Simulation summary

| Crystal | Symmetry | Case | measured | Method | Remark | Result |
|---|---|---|---|---|---|---|
| tin disulfide | - | free-standing 2D crystal, biaxially strained in plane by +3% | - | TPSS | - | IP 7.1 eV |
| Cr₂CoGa | Fm3̄m | at 6 GPa | - | DFT (r2SCAN) | - | calculated energy band gap 0.0 eV |
| PbSrZr₂O₆ | Fm3̄m | - | - | DFT (PBEsol) | doubtful | orientationally averaged effective hole mass (harmonic average) 1.476 mₑ |
| K₄ZnCSe | R3m | biaxial ε_∥ = -3%, (0001) plane | - | DFT (PBE) | - | volume per atom 31 Å³ per atom |
| Ga2NAs | P3m1 | -1% uniaxial strain along [11-20] | - | DFT (PBE) | - | volume per atom 17 Å³ per atom |
| BaFe₂P₂ | I4/mmm | at 2.5 GPa | BaFe2P2 (I4/mmm) at ambient pressure: a = 3.844 Å (single crystal, single-crystal X-ray diffraction) | DFT (PBEsol) | - | a 3.754 angstrom; cell length c 11.90 angstrom; theoretical density 6.157 g/cm³; average nearest-neighbor distance ⟨d_NN⟩ 2.388 angstrom |
| Sc₃BSn | Pm3̄m | -1% uniaxial strain parallel to [111] | - | DFT (PBE) | - | strain energy 0.963 meV/atom; stress along the uniaxial loading direction (positive for tension) -1.479 GPa |
| KLaZrTiO6 | P2/m | at 6 GPa | - | DFT (PBEsol) | - | calculated lowest direct bandgap 2.394 eV |
| Hf₂ZrNbN₄ | Cmmm | -4.5% strain along [001], no Poisson relaxation | - | DFT (PBE) | - | near-Fermi-level density of states (DOS, window half-width ≈ 0.2 eV) 0.339 states/eV per atom |
| YScInN₃ | C2/m | - | - | PET-MAD-S 1.6 (machine-learned potential) | - | volume per atom 13 Å³ per atom |
| SnSi₃O₈ | C2 | ε_biax = +3% in the (001) plane, all other strains zero | - | DFT (PBEsol) | - | calculated lowest direct bandgap 3.567 eV |
| WMoSe₄ | - | free-standing 2D crystal, fixed WMoS₄ cell | - | DFT (PBE) | - | EA 3.7 eV |
| Nb₈Al₂C₃N₃ | P3̄m1 | +1.5% uniaxial strain parallel to [0001] | - | DFT (PBE) | - | ⟨ε_⊥⟩ -0.386 % |
| niobium disulfide | R3m | at 8 GPa | - | PBE+D3(BJ) | - | near-Fermi-level density of states (DOS, window half-width ≈ 0.2 eV) 0.790 states/eV per atom; average band velocity magnitude at E_F 2.815 10⁵ m/s |
| HfTe2 | - | sheet, on the lattice of VTe2 | - | DFT (PBEsol) | - | average nearest-neighbor distance ⟨d_NN⟩ 2.824 angstrom; distance between the outermost atomic planes 3.945 angstrom; average distance from the Hf site to its 6 nearest neighbors 2.824 angstrom |
| CrCoCuPb | F4̄3m | - | - | DFT (PBE) | doubtful | volume per atom 15 Å³ per atom |